First-principles data

| crystal | space group | case | theory | result | experimental value |
|---|---|---|---|---|---|
| CsScCl3 | P6_3/mmc | - | DFT (PBE) | formation energy per atom -2.03 eV/atom | - |
| HfTiMoB2 | Amm2 | - | r2SCAN meta-GGA | formation energy per atom -0.63 eV/atom | - |
| ScMo2B6 | R-3m | - | DFT (PBEsol) | volume per atom 8.8 Å³ per atom | - |
| β-PtO2 | - | temperature: 300 | r2SCAN meta-GGA | phonon thermal conductivity κ_ph in the direction where it is highest, from the Boltzmann equation with r2SCAN at 300 K 192.20 W/mK; κ_lat along the lowest-conductivity axis (T = 300 K, r²SCAN) 88.59 W/mK; r2SCAN anisotropy ratio (max/min) of the lattice thermal conductivity κ_L at 300 K 2.2; average LTC at 300 K excluding isotope scattering, from r2SCAN Boltzmann transport calculations 129.26 W/mK; r2SCAN average phonon linewidth-to-frequency ratio at 300 K 0.3 %; off-diagonal share of the lattice thermal conductivity at 300 K from r2SCAN Boltzmann transport 0.0 % | - |
| IrOsO4 | I4_1md | - | r2SCAN meta-GGA | formation energy per atom -1.02 eV/atom | - |
| Pb2MgTeO6 | R3 | - | DD-r2SCANH with spin-orbit coupling | computed VBM–CBM gap 4.68 eV | - |
| KSnAs | P6_3mc | - | HSE06 with spin-orbit coupling | computed VBM–CBM gap 0.78 eV | band gap 0.65 eV (powder, diffuse reflectance) |
| Er2Pd6B | Fm-3m | - | r2SCAN meta-GGA | mass density 11.43 g/cc; formation energy with respect to competing phases 6 meV/atom; N(E_F) 1.04 per eV per atom | - |
| CaZnSi | I4_1md | - | r2SCAN meta-GGA | net magnetic moment μ 0.00 Bohr magnetons per atom | - |
| LaAcRu4 | F-43m | - | r2SCAN meta-GGA | net magnetic moment μ 0.56 Bohr magnetons per atom | - |
| (NO2)ClF6 | Cmmm | - | r2SCAN+rVV10 | volume per atom 12.1 Å³ per atom | - |
| NaSnCl3 | R3c | - | HSE06 hybrid DFT | formation energy per atom -1.41 eV/atom | - |
| Tl3BiF6 | R3 | - | r2SCAN+rVV10 | mass density 7.91 g/cc; formation energy with respect to competing phases 40 meV/atom; cohesive energy per atom 3.67 eV/atom | - |
| BiF5 | I4/m | - | r2SCAN+rVV10 | formation energy per atom -1.98 eV/atom | - |
| CdSbAsO6 | P312 | - | HSE06 hybrid DFT | net magnetic moment μ 0.00 Bohr magnetons per atom | - |
| BaRh2Sb2 | I4/mmm | element: Sb | r2SCAN+rVV10, harmonic | square root of the one-axis MSD of antimony atoms at 298 K from vdW-corrected r²SCAN 0.099 Å | - |
| Li4AgI | R-3m | - | optB86b-vdW | computed VBM–CBM gap 0.00 eV | - |
| LuOI | Cmcm | - | r2SCAN meta-GGA | high-frequency dielectric constant ε_∞ 3.70 | - |
| Na2PtH4 | I4/mmm | - | r2SCAN meta-GGA | mass density 4.50 g/cc; formation energy with respect to competing phases -33 meV/atom | - |
| RbK7ZnSn | P3m1 | - | anisotropic Eliashberg theory in r2SCAN | anisotropic Eliashberg T_c (r2SCAN) 0.0 K | - |
| ordered Mg0.75Hg0.25 | I4/mmm | - | r2SCAN meta-GGA | net magnetic moment μ 0.00 Bohr magnetons per atom | - |
| Rb2RhInH6 | Fm-3m | - | DD-r2SCANH with spin-orbit coupling | computed VBM–CBM gap 1.59 eV | - |
| Sr5Ge3 | I4/mcm | - | r2SCAN, from the Fermi surface | ⟨ω_p⟩ 1.13 eV | - |
| KLiPdAs2 | Cmcm | - | r2SCAN+rVV10 | volume per atom 21.8 Å³ per atom | - |
| wulfenite (PbMoO4) | I41/a | - | rev-vdW-DF2 | computed VBM–CBM gap 2.66 eV | - |
| K2Li2SiSe4 | Ibam | - | HSE06 hybrid DFT | computed VBM–CBM gap 3.28 eV | - |
| YThH6 | Pm-3 | - | DFT (PBE) | computed VBM–CBM gap 0.00 eV | - |
| MgIn2Te | P4/mmm | - | r2SCAN+rVV10 | solar-weighted absorptance of a planar surface 33 %; negative of the ratio of the real to the imaginary part of the permittivity at 633 nm 0.09; R at 633 nm 63 %; visible light transmission (VLT) at 10 nm film thickness 25 %; ΔR between polarizations at 633 nm 23 points | - |
| ZrSnO3 | R-3 | - | r2SCAN+rVV10 | volume per atom 17.2 Å³ per atom | - |
| InGa2S3 | Cm | - | r2SCAN meta-GGA | formation energy per atom -0.74 eV/atom | - |
| Hf2Zr2S3 | P-3m1 | wavelength: 633, thickness: 10 | r2SCAN meta-GGA | R at 633 nm 50 %; negative of the ratio of the real to the imaginary part of the permittivity at 633 nm 0.00; color coordinate L* 77; CIELAB a* -2; b* 7; CIE 1976 a,b chroma 8 | - |
| RuCu4Al7 | R-3m | compare: mixture | LDA against the same mixture | energy above the competing phase assemblage in the local-density approximation 44 meV/atom | - |